DFT results

formula  space group  system  theory  calculated direct band gap [eV]  experiment
CdZnCl<sub>4</sub>  -  sheet, in-plane strain: +2%, biaxial  HSE06  5.385  -
triclinic Sb<sub>4</sub>SeTe<sub>5</sub>  P1  -1% isotropic strain within the (010) plane  HSE06  0.297  -
orthorhombic Cu<sub>3</sub>PSe<sub>4</sub> (copper selenophosphate)  Pmn2<sub>1</sub>  +1% isotropic strain within the (100) plane  r2SCAN  0.326  unstrained Cu3PSe4 (Pmn21): band gap = 1.4 eV (powder, 295 K, diffuse reflectance)
tetragonal NbAsO<sub>5</sub> (niobium oxide arsenate)  P4/nmm  +2% axial strain in the [110] direction  PBE0@PBE  5.902  -
cubic CsPbF3  Pm-3m  +1.5% uniaxial strain along [001]  PBE+SOC  1.651  -
Al2PAs  P-4m2  -  PW91  1.438  -
B1 lead(II) selenide  -  -  HSE06  0.692  smallest direct gap = 0.29 eV (rocksalt, 300 K)
tetragonal In<sub>2</sub>Te<sub>5</sub> (diindium pentatelluride)  I4/m  uniaxial [001] strain of +2.25%, laterally clamped  LDA  0.824  -
o-hafnium dioxide  Pca2<sub>1</sub>  -  HSE06@PBE  6.572  HfO2 (phase not stated): smallest direct gap = 5.9 eV
cubic perovskite PbSnO3  Pm-3m  at 4 GPa  HSE06@PBE  4.142  PbSnO3 (Fd-3m) at ambient pressure: band gap = 2.8 eV (powder, UV-vis diffuse reflectance)
SnGeSi2O8  P1  +2.4% biaxial strain in the (001) plane, other dimensions held  HSE06@PBE  5.061  -
Ba2ZrTiO6  Fm-3m  -2% biaxial strain in the (001) plane  PBEsol  2.372  -